formula, symmetry, experiment, method, cell volume per atom [Å³/atom]
KLiMn₅Cu₂As₅, P4/nmm, -, r2SCAN meta-GGA, 19.2
Sn₂GeO₆, P321, -, r²SCAN+rVV10, 10.9
In₂WN₄ (indium tungsten nitride), I4̄2d, -, r2SCAN meta-GGA, 15.2
intermetallic HfV₂, I4₁/amd, HfV2 (Fd-3m): volume 16.87 Å³/atom (diffraction), r2SCAN meta-GGA, 16.8